formula & space group & system & functional & remark & result & lab value \\
\hline
HfC & Fm-3m & on the lattice of TiC & r2SCAN & - & mean density of states in a window of roughly ±0.2 eV centred on E_F 0.114 states/eV per atom & - \\
HfCo2Si2 & I4/mmm & - & WC & - & mean density of states in a window of roughly ±0.2 eV centred on E_F 0.497 states/eV per atom & - \\
W3Ni & Pm-3m & - & PET-OMat-S (machine-learned potential) & - & bulk modulus B_0 282 GPa & - \\
VMo2B6 & R-3m & - & PET-OMAD-S (machine-learned potential) & - & formation energy from the elements -0.48 eV atom⁻¹ & - \\
Al3P2Sb & Imm2 & on the lattice of Al3P2As & LDA & - & theoretical band gap 0.39 eV & - \\
elpasolite Cs2AgBiBr6 & - & - & r2SCAN & - & cell volume per atom 36.5 Å³/atom & - \\
CsCl-type IrAl & - & -1.5% biaxial strain in the (001) plane & PBEsol & - & cell volume per atom 13.2 Å³/atom & - \\
Be & P63/mmc & at 3 GPa & LDA & - & mean density of states in a window of roughly ±0.2 eV centred on E_F 0.049 states/eV per atom & - \\
fcc Ti & - & - & GFN1-xTB (tight binding) & - & energy relative to hcp -12.78 meV per atom & - \\
wurtzite GaN & P63mc & at 9 GPa & HSE06@PBE & - & theoretical band gap 3.55 eV & GaN (P63mc) at ambient pressure: band gap = 3.34 eV \\
KI & Fm-3m & - & LDA & - & Hill-averaged shear modulus G_H 7.30 GPa; E_Hill 19.00 GPa; C11 40.32 GPa; C12 3.85 GPa; C44 3.51 GPa & shear modulus = 6.2 GPa (cubic), Young's modulus = 14 GPa, C11 = 27.1 GPa (cubic, single crystal, 300 K), C12 = 4.3 GPa (rocksalt), C44 = 3.64 GPa (ultrasonic pulse technique) \\
LaVBN & P4/nmm & - & PBEsol & - & cell volume per atom 13.8 Å³/atom & - \\
NbSiAs & P4/nmm & +2% biaxial strain in the (001) plane & PBE & - & mean density of states in a window of roughly ±0.2 eV centred on E_F 0.274 states/eV per atom; E(ε) − E(0) 12.96 meV per atom; mean biaxial stress (tension positive) 6.015 GPa & - \\
sphalerite (ZnS) & - & - & PBE+D3(BJ) & - & cell volume per atom 19.4 Å³/atom & volume = 19.09 Å³/atom (diffraction) \\
zinc-blende GaSb & F-43m & +1.2% biaxial strain in the (001) plane & PBE+D3 & - & E(ε) − E(0) 1.838 meV per atom; mean biaxial stress (tension positive) 0.902 GPa & - \\
CdI2-type PdTe2 & - & - & r2SCAN & - & frequency of the lowest Γ-point optical mode (negative values denote imaginary frequencies) 71.69 cm^-1; ab-plane electron-phonon resistivity at room temperature 22.27 micro-ohm cm; c-axis electron-phonon resistivity at room temperature 26.72 micro-ohm cm; electron-phonon coupling constant λ 0.573; electronic mean free path at room temperature 6.760 nm & resistivity = 24 μΩ cm (hexagonal layered P-3m1, single crystal, in the basal plane, 300 K, four-probe electrical resistivity), resistivity = 60 μΩ cm (CdI2 type, ceramic, 300 K, electrical resistivity), electron–phonon coupling constant = 0.59 (polycrystal, by McMillan's formula, McMillan formula with mu* = 0.13) \\
hexagonal-diamond Ge & P63/mmc & - & PET-OMAD-S (machine-learned potential) & - & C44 37.03 GPa; Poisson's ratio (Hill) 0.218; empirical Vickers hardness estimate 6.323 GPa; v_L (polycrystal) 4.684 km s⁻¹; v_t (polycrystal) 2.812 km s⁻¹; θ_D from elastic constants 326.7 K & Ge (Fd-3m): Poisson's ratio = 0.273 (300 K), longitudinal speed of sound = 5.32 km/s; Ge (cubic, Fd-3m): transverse speed of sound = 3.207 km/s (0 K); Ge (diamond, Fd-3m): Knoop hardness = 800 kgf/mm² (298 K); Ge (phase not stated): Debye temperature = 366 K (1 to 4 K, calorimetric) \\
B2NAs & P-4m2 & at 9 GPa & PBEsol & without LO-TO splitting & highest-frequency Γ mode without LO–TO splitting 864 cm^-1 & - \\
Ti3InN4 & Pm-3m & - & PBEsol & - & v_L (polycrystal) 8.488 km s⁻¹; v_t (polycrystal) 4.869 km s⁻¹; θ_D from elastic constants 742.4 K & - \\
gamma-ZrH & - & +2.25% shear strain between [001] and [100] & r2SCAN & - & mean density of states in a window of roughly ±0.2 eV centred on E_F 0.443 states/eV per atom; Fermi-surface average of v_F 3.429 10⁵ m/s; isotropically averaged Drude plasma energy 3.892 eV; direction-averaged resistivity scaling figure of merit (ρ_0λ) 14.25 10⁻¹⁶ Ω m²; E(ε) − E(0) 1.308 meV per atom; shear stress σ_s 1.450 GPa & - \\
InAlN2 & R3m & -0.8% biaxial strain in the (0001) plane & PET-OMAD-S (machine-learned potential) & - & cell volume per atom 12.8 Å³/atom & - \\
AlB2-type TiB2 & P6/mmm & - & PBEsol & - & electron-phonon coupling constant λ 0.114; electronic mean free path at room temperature 41.18 nm & - \\
TiAgAl2 & P4/mmm & - & MACE-MPA-0 (machine-learned potential) & - & bulk modulus B_0 119 GPa & - \\
rock-salt TaC & - & - & PBE & - & mean density of states in a window of roughly ±0.2 eV centred on E_F 0.321 states/eV per atom; Fermi-surface average of v_F 9.430 10⁵ m/s; isotropically averaged Drude plasma energy 8.169 eV; direction-averaged resistivity scaling figure of merit (ρ_0λ) 7.051 10⁻¹⁶ Ω m² & plasma energy = 7.9 eV (fit to optical phase data) \\